formula & symmetry & system & theory & result & lab value \\
\hline
WScMg$_2$O$_6$ & R3, no. 146 & strontium replacing magnesium (Sr$_\text{Mg}$) (site 2 of 2), 1 in every 8 substituted & r²SCAN & lattice constant a 5.284 Å; lattice constant c 13.92 Å; mean distance from the doped site to its 6 nearest neighbours 2.480 Å; change in volume per atom 3.154 % & - \\
GaInNb$_4$B$_2$ & P$\bar{6}$m2, no. 187 & germanium replacing indium (Ge$_\text{In}$), 1 in every 4 substituted & r²SCAN & lattice constant a 3.217 Å; lattice constant c 13.95 Å; mean distance from the doped site to its 12 nearest neighbours 3.087 Å; change in volume per atom -1.368 % & - \\
tetragonal EuFe$_{2}$P$_{2}$ & I4/mmm, #139 & - & GGA-PBEsol & lattice constant a 3.784 Å; lattice constant c 9.963 Å; density 7.581 g/cm³; mean distance to the nearest neighbour 2.349 Å; shortest distance between two atoms 2.181 Å & a = 3.816, c = 11.248 Å (300 K, powder X-ray diffraction) \\
AlInSc$_2$C & P4/mmm, no. 123 & gallium replacing indium (Ga$_\text{In}$), 1 in every 6 substituted & r²SCAN & lattice constant a 4.596 Å; lattice constant c 3.987 Å; mean distance from the doped site to its 12 nearest neighbours 3.077 Å; change in volume per atom -0.975 % & - \\
PtSnSe$_4$ & - & isolated sheet & r²SCAN & lattice constant a 3.773 Å; lattice constant b 6.521 Å; height between the outermost atoms 2.999 Å & - \\
ZnCdO$_2$ & P2, no. 3 & indium replacing cadmium (In$_\text{Cd}$) (site 2 of 2), 1 in every 6 substituted & r²SCAN & lattice constant a 4.847 Å; lattice constant b 4.881 Å; lattice constant c 7.512 Å; mean distance from the doped site to its 4 nearest neighbours 2.111 Å; change in volume per atom 0.414 % & - \\
Mg$_2$Sr$_5$Ba$_5$ & C2/m, no. 12 & - & r²SCAN & lattice constant a 18.52 Å; lattice constant b 6.283 Å; lattice constant c 12.60 Å & - \\
H$_4$NI & P4/nmm, no. 129 & bromine replacing iodine (Br$_\text{I}$), 1 in every 8 substituted & r²SCAN+D3(BJ) & lattice constant a 6.038 Å; lattice constant c 4.316 Å; mean distance from the doped site to its 4 nearest neighbours 2.428 Å; change in volume per atom -1.889 % & - \\
scheelite-type VScO$_4$ & - & bismuth replacing scandium (Bi$_\text{Sc}$), 1 in every 8 substituted & HSE & lattice constant a 4.869 Å; lattice constant c 10.78 Å; mean distance from the doped site to its 8 nearest neighbours 2.386 Å; change in volume per atom 2.653 % & - \\
ScPt12Sn3 & P4/mmm & - & r²SCAN & lattice constant a 4.010 Å; lattice constant c 16.08 Å & - \\
Cr$_2$MnAg$_2$S$_6$ & C2/m, no. 12 & - & r²SCAN & lattice constant a 6.039 Å; lattice constant b 10.42 Å; lattice constant c 7.251 Å; density 4.173 g/cm³; mean distance to the nearest neighbour 2.362 Å; β of the conventional cell 98.45 ° & - \\
UCu2Si2 & I4/mmm & - & GGA-PBEsol & lattice constant a 3.899 Å; lattice constant c 9.939 Å; density 9.260 g/cm³; mean distance to the nearest neighbour 2.472 Å; shortest distance between two atoms 2.328 Å & a = 3.981, c = 9.939 Å (polycrystal, X-ray powder diffraction) \\